Computed values

Compound; Symmetry; System; Method; Result; measured
Mg2Zn3O5; I-4m2; at 1.5 GPa; r²SCAN0; computed VBM–CBM gap 4.20 eV; Zn0.6Mg0.4O (alloy, wurtzite, P63mc): optical gap = 4.35 eV (film, 298 K, approximate, excitonic absorption edge, barrier layers, optical transmittance)
rhombohedral Ga₂Al₂NSb₃; R3m, rhombohedral; -; PBEsol; wavenumber of the lowest-lying optical phonon at the Brillouin zone centre (negative if imaginary) -61.51 cm-1; -
tetragonal MgTi₂CSn; P4/mmm, tetragonal; -; HISS; atomic volume 15.3 Å^3/atom; -
monoclinic Al₂Hf₂O₇; C2/m, monoclinic; -; r²SCAN+D3(BJ)-ATM; computed minimum vertical band gap 4.213 eV; -
D022 TaAl₃; -; -1.5% biaxial strain in the (100) plane; HSE06; atomic volume 15.3 Å^3/atom; unstrained TaAl3 (I4/mmm): volume = 15.75 Å³/atom (293 K, diffraction)
hexagonal Ti₄GaN₂S; P6̄m2, hexagonal; -; PBEsol; room-temperature resistivity 28.1 μΩ·cm; -
monoclinic Ti₂Mo₂C₃; C2/m, monoclinic; on the lattice of Ti2Cr2C3; optB86b-vdW; DOS within ~0.2 eV of E_F 0.378 states/eV per atom; -
Sc2GaAl; Fm-3m; -; MACE-MPA-0 (machine-learned potential); formation enthalpy -0.51 eV atom⁻¹; -
orthorhombic Be₂PN₃; Cmc2₁, orthorhombic; -; r2SCAN; "hole effective mass m_h* harmonically averaged over directions 0.963 mₑ; shear modulus (VRH average) 194.2 GPa; Hill-averaged Young's modulus 454.9 GPa; highest Γ-point phonon frequency of the simulation cell 1024 cm-1; Poisson's ratio (Hill) 0.171; polycrystalline longitudinal sound velocity 12.32 km s⁻¹"; -
anatase-type TaNO; -; -; PBEsol on HSE06 bands with spin–orbit coupling; "in-plane (ab) hole mobility at 300 K 127.7 cm²/(V s); hole mobility along the c axis at 300 K 59.96 cm²/(V s); μ_p (∥ strained plane, avg., 300 K) 127.7 cm²/(V s); out-of-plane hole mobility at 300 K (normal to the strain plane) 59.96 cm²/(V s)"; -
monoclinic Ag₃Tl₃TeSe₅; Cm, monoclinic; -; PET-MAD-S 1.6 (machine-learned potential); K_0 58 GPa; -
cubic Ir₇Rh; Fm3̄m, cubic; -; LDA; DOS within ~0.2 eV of E_F 0.977 states/eV per atom; -